DFT results

- Mn2AsCl in P4mm, +1.2% biaxial strain in the (001) plane: DFT (PBE) maximum local spin moment 4.103 Bohr magnetons
- MnS in P63/mmc, -2.4% uniaxial strain along [11-20]: HSE03 maximum local spin moment 4.255 Bohr magnetons [experiment: unstrained MnS (α, Fm-3m): ordered moment = 5 μB (for Mn, low temperature, neutron diffraction)]
- MoVS2Se2 in P3m1, trigonal, biaxially strained by +2.4% in the (0001) plane: DFT-LDA maximum local spin moment 0.394 Bohr magnetons
- VNbO4 in P21: DFT (PBEsol) (remark: doubtful) maximum local spin moment 1.315 Bohr magnetons
- Cs2MnS2 in Ibam, orthorhombic: DFT (PBE) maximum local spin moment 4.084 Bohr magnetons
- MnNiCl4, two-dimensional structure: DFT (PBEsol) maximum local spin moment 4.405 Bohr magnetons
- ordered MnZr0.5Ti0.5O3 in R3, rhombohedral: mBJ (remark: not the ground state) maximum local spin moment 4.581 Bohr magnetons
- Ti3VO8 in C2/m, +1.5% biaxial strain in the (100) plane, other dimensions held: PW91+U maximum local spin moment 0.983 Bohr magnetons
- VWO5 in Pmn2_1, orthorhombic, at p = 6 GPa: DFT (PBEsol) (remark: doubtful) maximum local spin moment 0.636 Bohr magnetons
- cubic perovskite barium ruthenium trioxide: HSEsol maximum local spin moment 1.266 Bohr magnetons
- Zr2Fe3Al in P6_3/mmc, hexagonal: DFT (PBE) maximum local spin moment 1.560 Bohr magnetons
- MnCu2O3 in Pmmn, orthorhombic: PBE+U maximum local spin moment 4.570 Bohr magnetons
- BaMnSb2 in I4/mmm, tetragonal, at p = 2 GPa: HSE06 hybrid DFT maximum local spin moment 4.307 Bohr magnetons [experiment: BaMnSb2 (I4/mmm): ordered moment = 3.95 μB (for Mn, at 4 K, by neutron diffraction, on a single crystal)]
- cubic perovskite SrVO3, FM state: DFT-LDA (remark: doubtful) maximum local spin moment 0.001 Bohr magnetons
- lithium iron(II) phosphate in I-4, tetragonal, FM state: DFT (PBE) maximum local spin moment 3.524 Bohr magnetons [experiment: LiFePO4 (olivine, Pnma): ordered moment = 3.93 μB (single crystal, for Fe, 10 K, single-crystal neutron diffraction)]
- Sr2RuSnO6 in I4/m: HSE03 (remark: not the ground state) maximum local spin moment 1.202 Bohr magnetons